Simulation summary

1. beta-Sn [I41/amd, tetragonal]: GFN1-xTB (tight binding) mean atomic volume 22.3 A^3/atom; vs expt.: volume 27.05 Å³/atom (diffraction)
2. La2FeAlO6 [P4/mmm, tetragonal], under 12 GPa: DFT (PBE) average DOS within approximately ±0.2 eV of the Fermi level 0.245 states/eV per atom, electron spin polarization in an energy window around E_F -57.81 %
3. HfZrSe4, nanosheet, isotropic in-plane strain of +0.8%: DFT (PBEsol) IP 5.60 eV
4. FeNi3B2 [Fmm2, orthorhombic], +2% strain applied along the [010] axis: DFT (PBEsol) (remark: not the ground state) mean atomic volume 8.6 A^3/atom
5. PbHgSe2 [P3m1, trigonal]: r2SCAN meta-GGA CBM effective mass 0.15 m_0
6. Ga2Al3P3As2 [Cm, monoclinic]: GFN1-xTB (tight binding) mean atomic volume 22.0 A^3/atom
7. WMoSe2Te2 [Imm2, orthorhombic], +1% strain applied along the [001] axis: PBE+D3(BJ) CBM effective mass 0.51 m_0
8. Cd5ZnS2Se4 [P3m1, trigonal]: PET-OMat-S (machine-learned potential) stiffness matrix element C44 15.49 GPa, ν_VRH 0.341, aggregate compressional wave velocity V_P 3.766 km s⁻¹, polycrystalline shear wave velocity 1.852 km s⁻¹, Debye characteristic temperature from elastic data 204.9 K